Compound; Space group; System; Functional; Remark; Result; measured
Cd₄Hg₂SeSTe₄; C222, no. 21; +0.5% biaxial strain in the (001) plane; PBEsol; -; "strain energy per atom 0.136 meV/atom; average in-plane stress (tensile positive) 0.184 GPa"; -
YSc3AlN5; Imm2; -; BEEF-vdW; -; volume 11.7 Å3/atom; -
calcium titanium tin oxide Ca₂TiSnO₆; Fm3̄m, no. 225; -; r2SCAN; -; heat of formation -2.89 eV per atom; -
calcium iridium indium oxide Ca₂IrInO₆; C2/m, no. 12; -; OFR2; -; calculated energy gap 0.00 eV; -
AgGaTe2; I-42d; -; GLLB-SC; -; calculated energy gap 0.81 eV; band gap = 1.32 eV (chalcopyrite, 300 K)
CrTe2; Pnnm; +1% biaxial strain in the (001) plane; r2SCAN; not the ground state; magnetization M 0.00 Bohr magnetons per atom; unstrained CrTe2 (P-3m1): saturation moment per atom = 0.7 μB (magnetisation)
sodium gallium tungsten oxide NaGaW₂O₈; P3̄m1, no. 164; -; MS0; doubtful; directionally averaged hole effective mass (harmonic mean) 2.694 m_e; -
SC16 gallium(III) arsenide; Pa3̄, no. 205; -; PET-OMAD-S (machine-learned potential); -; "Vickers hardness (empirical model) 5.741 GPa; polycrystalline longitudinal sound velocity 4.388 km s⁻¹; isotropic aggregate V_S 2.572 km s⁻¹; Θ_D (elastic) 308.2 K"; "GaAs (F-43m): Knoop hardness = 750 kgf/mm² (300 K), longitudinal speed of sound = 5150 m/s, transverse speed of sound = 3.35 km/s (300 K); GaAs (phase not stated): Debye temperature = 353 K (single crystal, 100 K, calorimetric)"
barium chromium oxide BaCr₂O₄; I4₁/amd, no. 141; on the lattice of BaMo2O4; PBEsol; -; magnetization M 0.00 Bohr magnetons per atom; -
LaSc₄Ga₅ intermetallic; P4/mmm, no. 123; -; AM05; -; calculated energy gap 0.00 eV; -
gallium aluminum nitride GaAl₄N₅; I4/m, no. 87; -1.5% uniaxial strain along [100]; HSE06+BSE; -; refractive index at 589 nm including excitonic effects 2.407; -
WMo₃S₆Se₂; Imm2, no. 44; at 1 GPa; r²SCAN+rVV10; -; calculated energy gap 0.80 eV; -
Nb₈Au intermetallic; I4/mmm, no. 139; -2% biaxial strain in the (001) plane; PBEsol; -; volume 17.2 Å3/atom; -
trigonal selenium; P3₂21, no. 154; -; PBEsol; -; lowest q = 0 optical phonon frequency ν_opt (minus sign if imaginary) 126.8 1/cm; -
lithium bismuth oxide Li₃BiO₄; I4̄3m, no. 217; on the lattice of Li3NbO4; r²SCAN+SOC; -; calculated smallest direct gap 2.141 eV; -
FeV2S6; C2/m; -; optPBE-vdW; doubtful; density of electronic states g(E) within roughly 0.2 eV on either side of the Fermi level 0.388 states/eV per atom; -
aluminum germanide Al₆Ge₅; R3̄c, no. 167; -; MACE-MPA-0 (machine-learned potential); -; "elastic stiffness constant C44 18.13 GPa; Poisson's ratio (Hill) 0.359; polycrystalline longitudinal sound velocity 5.147 km s⁻¹; isotropic aggregate V_S 2.415 km s⁻¹; Θ_D (elastic) 294.7 K"; -
WGa₈ intermetallic; I4/mmm, no. 139; -; MACE-MPA-0 (machine-learned potential); without LO-TO splitting; highest Γ-point phonon frequency 143 1/cm; -
Chevrel-phase Mo₃Te₄; -; -; PET-OMat-S (machine-learned potential); -; "elastic stiffness constant C44 24.38 GPa; Poisson's ratio (Hill) 0.294; polycrystalline longitudinal sound velocity 2.872 km s⁻¹; isotropic aggregate V_S 1.551 km s⁻¹; Θ_D (elastic) 173.8 K"; -
Ca3Al2S5Se; R3; -; SevenNet-l3i5 (machine-learned potential); -; lowest q = 0 optical phonon frequency ν_opt (minus sign if imaginary) 42.79 1/cm; -
molybdenum niobium tin sulfide Mo₂NbSnS₈; Amm2, no. 38; -2.4% uniaxial strain along [001], other dimensions held; GFN1-xTB (tight binding); -; density of electronic states g(E) within roughly 0.4 eV on either side of the Fermi level 0.552 states/eV per atom; -
NbCo₆Ag₅ intermetallic; Cmmm, no. 65; -; HSE06; -; "density of electronic states g(E) within roughly 0.4 eV on either side of the Fermi level 0.356 states/eV per atom; spin polarisation near the Fermi level -8.70 %; maximum atom-resolved spin moment 2.049 μB"; -
In2Sb2S3Te3; P2/m; +2.4% shear strain between [100] and [010]; HSE06+D3(BJ); -; calculated energy gap 0.00 eV; -
Mg2ZnAs2; Ibam; +3% uniaxial strain along [001]; TM; -; volume 19.4 Å3/atom; -
chromium rhodium sulfide CrRh₂S₄; Fd3̄m, no. 227; -; vdW-DF2; -; magnetization M 0.00 Bohr magnetons per atom; -
LuHBrI; P3̄m1, no. 164; P-3m1 order with 25% unlike pairs; HSE06+D3; -; volume 24.0 Å3/atom; -
YAuOS; Cmme, no. 67; +2% biaxial strain in the (001) plane; OFR2; -; volume 17.5 Å3/atom; -
Pd2NiIn; P4/mmm; on the lattice of Pd2AuIn; r2SCAN; -; calculated energy gap 0.00 eV; -
TaMnNiRh intermetallic; I4̄m2, no. 119; on the lattice of TaMnIrRh; TM; -; "density of electronic states g(E) within roughly 0.4 eV on either side of the Fermi level 0.829 states/eV per atom; maximum atom-resolved spin moment 3.194 μB"; -
Pd₄In₃ intermetallic; R3̄, no. 148; -; PBEsol; -; volume 16.8 Å3/atom; -
Ta₃Cr₅ intermetallic; Cmmm, no. 65; -; PET-OMAD-S (machine-learned potential); -; volume 13.6 Å3/atom; -
weberite-type La₃NbO₇; Pnma, no. 62; -; r2SCAN; -; "lattice constant a 7.761 Å; b 11.17 Å; lattice constant c 7.683 Å; mass per unit volume 6.198 g/cm³; average nearest-neighbor distance ⟨d_NN⟩ 2.156 Å"; a = 7.747, b = 11.149, c = 7.611 Å (diffraction, on the paper's own axes)